At the MACE-MPA-0 (machine-learned potential) level, FeIn2S4 (iron diindium tetrasulfide) in Fd-3m shows a cell volume per atom of 21.7 Å3/atom.
Measurements on La2Zr2O7 (Fd-3m) find a formation enthalpy of -4102 kJ/mol (powder, 298 K, high-temperature oxide melt drop solution calorimetry). At the MACE-MPA-0 (machine-learned potential) level, pyrochlore lanthanum zirconium oxide shows an E_form of -3.64 eV/atom.
According to PBE, ZnAl2S4 (zinc aluminum sulfide) in Fd-3m has an E_form of -1.03 eV/atom.
At the HSE06@PBE level, a sheet of Mg4IBr7 shows an ionization potential (IP) of 7.44 eV.
According to r2SCAN, a (010) slab of Cd4PbS5 in C2/m (slab thickness = 5.8 Å) has an average nearest-neighbour interatomic distance of 2.662 Å, a slab thickness between the outermost nuclei of 4.059 Å and a minimum nearest-neighbour distance of 2.594 Å.
According to r2SCAN, a 2D form of Ga2TeSe in P3m1 (3-layer) (remark: doubtful) has an ionization potential (IP) of 5.43 eV.
According to PBEsol, InBSb2 in P-4m2 has a unit-cell parameter a of 4.057 Å and a c lattice constant of 6.173 Å.
According to LDA, a neutral selenium vacancy defect (site 3 of 3) in VMoSSe3 in P3m1 (24-atom supercell) has a density of states N(E) averaged over approximately E_F ± 0.4 eV of 0.425 states/eV per atom, a spin polarization near E_F of -15.28 %, a net spin magnetization integrated over the cell of 2.647 Bohr magnetons and a largest single-site spin moment (m_max) of 0.688 Bohr magnetons.